DFT results

When Tb2Gd2Fe3C6 in R-3m is calculated with PBE+U, the volume is 14.7 Å³/atom.
When monoclinic AuK₂LiTe₂ in C2/m is calculated with PBE0-1/3, the onset of the high-absorption region (α ≥ 10/μm) is 4.229 eV, the power reflection coefficient at 589 nm is 12.85 %, the real part of the complex refractive index at 589 nm is 2.117, the extinction coefficient at 589 nm is 0.000, the real part of the complex refractive index at 193 nm is 1.988 and the extinction coefficient at 193 nm is 1.538.
We ran GGA-PBEsol on tetragonal Ce₂NNiZn in P4/mmm and found that its DOS near E_F (about ±0.2 eV) is 1.966 states/eV per atom, its Hill shear modulus is 45.45 GPa, its polycrystalline Young's modulus (Hill) is 119.1 GPa, its stiffness matrix element C11 is 199.2 GPa, its stiffness matrix element C12 is 44.87 GPa and its stiffness matrix element C13 is 72.16 GPa.
When monoclinic CdSe₆Sn₅ in C2/m is calculated with GGA-PBEsol, the volume is 25.7 Å³/atom.
When trigonal Al₂Hf₂Ni₃Pt in P3m1 is calculated with MACE-MPA-0 (machine-learned potential) (remark: without LO-TO splitting), the highest optical phonon frequency at Γ is 344 cm-1.
We ran GGA-PBEsol on rhombohedral Cr₃W₄ in R3̄m (remark: without LO-TO splitting) and found that its highest optical phonon frequency at Γ is 267 cm-1.
When monoclinic Au₂Ca₂Cd₃ in C2/m is calculated with r²SCAN, the DOS near E_F (about ±0.2 eV) is 0.405 states/eV per atom.
When orthorhombic oxygen difluoride in Pnma is calculated with vdW-DF-cx, the calculated smallest direct gap is 2.276 eV.
We ran HISS on rhombohedral Al₃GaMn₃O₁₂Y in R3̄ (spins up-up-down) and found that its largest local spin magnetic moment μ_spin is 3.346 μ_B and its energy relative to the ferromagnetically initialized state is -6.748 meV per Mn atom.
We ran MS2 on tetragonal CuKSe in P4/nmm and found that its calculated E_g is 0.54 eV.
When In6WO12 in R-3 (+2.4% biaxial strain in the (10-10) plane, other dimensions held) is calculated with MACE-MPA-0 (machine-learned potential), the strain energy per atom is 15.24 meV per atom and the direction-averaged in-plane stress σ_ip (positive for tension) is 7.406 GPa.
As measured, C5FeO5 (C2/c) has a highest zone-centre phonon of 2116 cm⁻¹ (120 K, Raman spectroscopy). When monoclinic C₅FeO₅ in C2/c is calculated with rVV10 (remark: without LO-TO splitting), the highest optical phonon frequency at Γ is 2072 cm-1.
We ran r²SCAN on orthorhombic copper(I) dicyanamide in Pnma (remark: doubtful) and found that its direction-averaged hole mass m_h (harmonic mean) is 2.504 m_0.
We ran MS2 on Sr4BaS5 in I4/mmm and found that its formation energy is -2.30 eV/atom.
When monoclinic As₃AuO₆ in P2/m is calculated with DFT-LDA (remark: doubtful: it includes the strain energy of another functional's geometry), the formation energy is -0.86 eV/atom.
We ran GGA-PBEsol on tetragonal Co₆FeGa₄Mn in I4/mmm and found that its calculated E_g is 0.00 eV.
We ran DFT-LDA on tetragonal CuFSrTe in P4/nmm and found that its direction-averaged hole mass m_h (harmonic mean) is 0.438 m_0.
We ran GGA-PBEsol on orthorhombic AuCsHgS₂ in Cmme and found that its incompressibility is 19 GPa.
When cubic AlO₆Pb₂Ta in Fm3̄m is calculated with r²SCAN (remark: without LO-TO splitting), the highest optical phonon frequency at Γ is 833 cm-1.
As measured, CdS (F-43m) has a band gap of 2.4 eV (zincblende, 300 K, direct). When zinc-blende CdS in F-43m is calculated with optB88-vdW, the calculated E_g is 0.88 eV.
When tetragonal Pu₃Si₂ in P4/mbm is calculated with PBEsol+SOC, the magnetic moment per atom is 2.92 μ_B/atom.
When orthorhombic digallium pentatelluride in Cmc2₁ is calculated with PET-MAD-S 1.6+D3(BJ) (machine-learned potential), the formation energy is -0.29 eV/atom.
Experimentally, YPd (phase not stated) has a formation enthalpy of -190 kJ/mol (298 K, high temperature calorimetry). When YPd in Pm-3m is calculated with PET-MAD-S 1.6 (machine-learned potential), the formation energy is -0.92 eV/atom.
We ran MACE-MPA-0+D3(BJ) (machine-learned potential) on LaYScAlO6 in R3 (-0.8% biaxial strain in the (0001) plane) and found that its strain energy per atom is 1.892 meV per atom and its direction-averaged in-plane stress σ_ip (positive for tension) is -3.251 GPa.